First-principles data

BaFeO2 [P4_2/mmc, no. 131] / r2SCAN+U / V/N: 15.9 A^3/atom
In2O6ScTa [P312, no. 149] / DFT (r2SCAN) / V/N: 16.8 A^3/atom
B8Mn9Pt2 [Pbam, no. 55] / DFT (r2SCAN) / V/N: 9.9 A^3/atom
SnGeO3 [R-3] / r2SCAN+rVV10 / V/N: 14.6 A^3/atom
AlHO7V2 [Cmmm, no. 65] / DFT (r2SCAN) / V/N: 18.0 A^3/atom
MoTaTe4 [Pmn2_1, no. 31] / r2SCAN+D4 / V/N: 26.2 A^3/atom
Na5Mo2O8(OH)·H2O [P21/m] / hybrid DFT (HSE06) / V/N: 14.0 A^3/atom
Al4BaSi2Zn [P4/mmm, no. 123] / DFT (PBEsol) / V/N: 20.1 A^3/atom
CaN3Zr2 [I4/mmm, no. 139] / DFT (PBEsol) / V/N: 12.3 A^3/atom
hexagonal beta-copper(I) thiocyanate / DFT (r2SCAN) / V/N: 17.0 A^3/atom; vs expt.: CuSCN (Pbca): volume = 16.53 Å³/atom (diffraction)
Mg3N4W [I-43m, no. 217] / hybrid DFT (HSE06) / V/N: 10.1 A^3/atom
DySe2Tl [R-3m, no. 166] / HSE06+D3 / V/N: 27.4 A^3/atom
UNi2P2 [I4/mmm], no spin / DFT (r2SCAN) / V/N: 13.8 A^3/atom
C3TiW2 [P6_3/mmc, no. 194] / DFT (r2SCAN) / V/N: 10.2 A^3/atom
CaHf4N6 [C2, no. 5] / DFT (r2SCAN) / V/N: 13.1 A^3/atom
O32SiSn2TcZr12 [C2, no. 5] / DFT (r2SCAN) / V/N: 11.2 A^3/atom
NaLi11CuAu5Sn6 [P3m1] / r2SCAN+rVV10 / V/N: 16.9 A^3/atom
IrOsP7Si [P2_1, no. 4] / DFT (r2SCAN) / V/N: 15.8 A^3/atom
CuO3Pt2 [C2/m, no. 12] / DFT (r2SCAN) / V/N: 11.5 A^3/atom
NNdO5Ta2 [Pnma, no. 62] / hybrid DFT (HSE06) / V/N: 12.7 A^3/atom
La3Pd2 [C2/m] / DFT (r2SCAN) / V/N: 28.7 A^3/atom
CaCu5-type Ni5Th / DFT (r2SCAN) / V/N: 13.7 A^3/atom; vs expt.: volume = 14.02 Å³/atom (diffraction)
Ta15CuB16 [Pmm2], no spin / DFT (r2SCAN) / V/N: 11.1 A^3/atom
AsInSe2Zn2 [Imm2, no. 44] / r2SCAN+rVV10 / V/N: 24.4 A^3/atom